1. beta-Mn2V2O7 in C2/m, +1.5% uniaxial strain along [100]: PBE volume 12.7 Å^3/atom; vs expt.: unstrained Mn2V2O7 (C2/m): volume 12.85 Å³/atom (diffraction)
2. Si5Ge3Sn2 in R3m, +1.5% equibiaxial strain in (0001): GFN1-xTB (tight binding) volume 25.1 Å^3/atom
3. B2 CsBr: PBE+D3(BJ) volume 40.0 Å^3/atom
4. FeNiB2 in Amm2, under uniaxial strain of +1.2% in the [010] direction: PET-OMat-S (machine-learned potential) volume 8.0 Å^3/atom
5. CdZnS2 in P3m1: PBE volume 22.9 Å^3/atom
6. Fe2Ni in I4/mmm: PBE volume 11.5 Å^3/atom
7. TaTiS2Se2 in C2/m: PBE+D3(BJ) volume 19.7 Å^3/atom
8. CdZnO2 in Pmc21, ordered P1 structure with 67% unlike-atom pairs: r²SCAN volume 14.0 Å^3/atom
9. W3MoTe8 in P-6m2: LDA volume 24.2 Å^3/atom
10. NaEuZn2 in P4/mmm, at p = 1 GPa: PET-OMat-S (machine-learned potential) volume 24.2 Å^3/atom
11. zinc-blende InP in F-43m, +2% biaxial strain in the (001) plane: PET-OMat-S (machine-learned potential) volume 26.9 Å^3/atom; vs expt.: unstrained InP (F-43m): volume 25.03 Å³/atom (diffraction)
12. CoCu in P-6m2: PET-OMat-S (machine-learned potential) volume 11.3 Å^3/atom
13. rutile SnO2 in P42/mnm, +2% biaxial strain in the (001) plane: MACE-MPA-0 (machine-learned potential) volume 12.9 Å^3/atom; vs expt.: unstrained SnO2 (P42/mnm): volume 11.92 Å³/atom (diffraction)
14. CsTlSnF6 in P3m1: LDA (remark: doubtful: it relaxed to a cell whose proportions differ from the given one's by over 8%) volume 16.6 Å^3/atom
15. CoB in Pnma, at p = 20 GPa: r²SCAN volume 7.2 Å^3/atom; vs expt.: CoB (Pnma) at ambient pressure: volume 7.86 Å³/atom (diffraction)
16. zinc blende GaSb: PBEsol volume 28.5 Å^3/atom